Simulation summary

When a neutral missing germanium atom (site 1 of 2) in ScGe$_{2}$NbO$_{8}$ in I$\bar{4}$, tetragonal (24-atom supercell, elemental reference states) is calculated with PBEsol, the E$_{f}$ is 10.57 eV.
Experiment gives CoSbS (Pmn21) a volume of 17.15 Å³/atom (diffraction). When CoSbS in P2$_{1}$3, cubic is calculated with PBEsol, the volume is 15.9 Å³ per atom.
When SnGe$_{4}$Se$_{2}$Te$_{3}$ in Cm, monoclinic is calculated with PBEsol, the smallest interatomic separation is 2.618 Å.
We ran PBEsol on NiMn in P4/mmm, tetragonal and found that its largest local magnetic moment (spin contribution) is 2.632 Bohr magnetons.
When the PbCdSe$_{2}$(100) surface in Pmn2$_{1}$, orthorhombic (d$_{slab}$ = 6.1 Å) is calculated with r2SCAN, the conduction band minimum below the vacuum level is 4.10 eV.
We ran LDA on a neutral In vacancy in In4Sb3As in P-43m (32-atom cell, from the pure elements) (remark: doubtful: it includes the strain energy of another functional's geometry) and found that its E$_{f}$ is 3.16 eV.
When a neutral oxygen interstitial in FeAl$_{6}$ in Cmcm, orthorhombic (28-atom simulation cell) is calculated with revTPSS, the DOS near E$_{F}$ (about ±0.4 eV) is 0.354 states/eV per atom.
When Hf$_{2}$SnGeO$_{8}$ in Immm, orthorhombic is calculated with HSE03, the calculated widest band gap in the vicinity of the Fermi level is 3.511 eV and the calculated gap between the highest occupied and lowest unoccupied levels is 3.511 eV.